GFN1-xTB (tight binding) predicts that Ag₂CdBr₂I₂ (P1, triclinic) has a lowest ω_opt(Γ) (< 0 if imaginary) of 36.51 cm^-1. r2SCAN gives CuZn (Pmmn) a volume of 12.5 Å³/atom. In the lab, CuZn (Pm-3m) shows a volume of 12.77 Å³/atom (diffraction). vdW-DF gives IrCo₂Cu₂Al (Imm2, orthorhombic) a calculated band gap Eg of 0.00 eV. PBEsol predicts that MgSn₂ZnTe₄ (Pmm2, orthorhombic) (remark: doubtful: the gap is so narrow that the bands may be crossed or inverted) has a calculated lowest direct bandgap of 0.231 eV. PET-OMat-S (machine-learned potential) predicts that Mg₄Hg₂S₅Se (P3m1, trigonal) has a compression modulus of 51 GPa. PBEsol predicts that Ba₂Au₃In₄Ga (P4̄m2, tetragonal) (-1.5% biaxial strain in the (100) plane, other dimensions held) has a density of electronic states g(E) within roughly 0.2 eV on either side of the Fermi level of 0.506 states/eV per atom and a mean in-plane stress (negative in compression) of -2.334 GPa. LDA gives SnMoS₂Se₂ (P3̄m1, trigonal) (remark: doubtful: it includes the strain energy of another functional's geometry) a formation enthalpy of -0.43 eV atom⁻¹. rigid-ion Morse (force field) gives SrAl₂O₄ (P2₁/m, monoclinic) a lowest ω_opt(Γ) (< 0 if imaginary) of 122.1 cm^-1. PET-OMAD-S (machine-learned potential) predicts that Cu₂Sn₃GeTe₆ (C2/m, monoclinic) has a G_Hill of 24.38 GPa, an E_VRH of 63.97 GPa, a Poisson's ratio from the Hill-averaged bulk and shear moduli of 0.312, a polycrystalline longitudinal sound velocity of 3.529 km/s, a S-wave velocity of the polycrystalline material of 1.846 km/s and a Debye temperature (elastic) of 208.7 K. MS1 predicts that ZrNi₄S₄ (I4̄2m, tetragonal) has a formation enthalpy of -0.38 eV atom⁻¹. PBEsol predicts that SnO₂ (P2₁, monoclinic) has a mean bond length between the Sn site and its 4 nearest neighbours of 1.953 Å. PBEsol predicts that Fe3Co3Mn2 (Fmmm) (remark: doubtful) has a density of electronic states g(E) within roughly 0.2 eV on either side of the Fermi level of 1.089 states/eV per atom, a spin polarization ratio near the Fermi energy of -19.11 % and a max. atomic spin moment ms of 2.345 μB.